Calculated properties

Cl substituting for S (next to 3 Mo) in NbMo3S4Se4 (Pmm2) (1 in 16) was studied in GFN1-xTB (tight binding), where its density of states within about 0.4 eV of the Fermi level equals 0.536 states/eV per atom.
Within vdW-DF3-opt2, a Na dopant on a Sr site in SrAg2S2 (P-3m1) (1/9 substitution) is found to have a substitution energy of 3.02 eV.
Experiment gives GeI2 (P-3m1) a band gap of 2.59 eV (optical measurement). Within rev-vdW-DF2, GeI2 (P63mc) is found to have a calculated smallest direct gap of 2.026 eV.
a (010)-oriented ordered Si0.5Ge0.5 surface (Cm) (7.9 Å slab, dangling bonds saturated with H) was studied in r2SCAN, where its ionization potential equals 4.71 eV.
Within HISS, a (11-20)-oriented InGa3P3As surface (R3m) (4.0 Å thick film) is found to have a calculated smallest direct gap of 2.842 eV.
A neutral Ge-on-Zn antisite in Rh2ZnGe (Fm-3m) (32-atom cell) was studied in LDA, where its density of states within about 0.4 eV of the Fermi level equals 0.557 states/eV per atom.
Within rev-vdW-DF2, the (010) surface of Cs2LiSb (Cmcm) (13.1 Å film) is found to have a work function of 2.61 eV.
Within rev-vdW-DF2, a Bi dopant on a Zr site (site 2 of 3) in Zr3S2Te4 (P3m1) (1/12 substitution) is found to have a density of states within about 0.4 eV of the Fermi level of 0.304 states/eV per atom.
Within LDA, a (111)-oriented Mg3Ga surface (Pm-3m) (12.4 Å thick film) is found to have a work function of 3.57 eV.
BaSrCoWO6 (F-43m) was studied in LDA (remark: not the ground state), where its density of states within about 0.4 eV of the Fermi level equals 0.342 states/eV per atom, its spin polarisation near the Fermi level equals -88.67 % and its largest spin moment on one atom equals 2.532 μB.
HfTaCr (Imma) was studied in PBEsol+DMFT, where its largest lasting moment of a d shell in the paramagnet equals 0.399 μB, its largest instantaneous moment of a d shell equals 2.067 μB and its mass enhancement of the quasiparticles equals 1.221.
Within TASK, the (100) surface of Mg2AgGaS4 (I-42m) (11.4 Å film) is found to have a calculated band gap of 2.84 eV.
Within HSE06, a Ti dopant on a Zr site in Zr2AuGe2 (P4/mbm) (1/12 substitution) is found to have a density of states within about 0.4 eV of the Fermi level of 0.326 states/eV per atom.
Within r2SCAN, C substituting for N (next to 4 Sc and 1 Y) in YSc2N3 (Cmcm) (1 in 18) is found to have a lattice constant a of 11.47 Å, a lattice constant b of 6.619 Å, a lattice constant c of 4.660 Å, a mean distance from the doped site to its 5 nearest neighbours of 2.270 Å and a change in volume per atom of 0.715 %.
Sn substituting for Al (site 2 of 6) in YInAl6N8 (Pm) (1 in 12) was studied in HSE06, where its calculated widest gap near the Fermi level equals 2.223 eV and its calculated gap between filled and empty levels equals 0.000 eV.
Within LDA, a Re dopant on a Nb site in m-LaNbO4 (1/4 substitution) (remark: doubtful: it includes the strain energy of another functional's geometry) is found to have a substitution energy of 4.94 eV.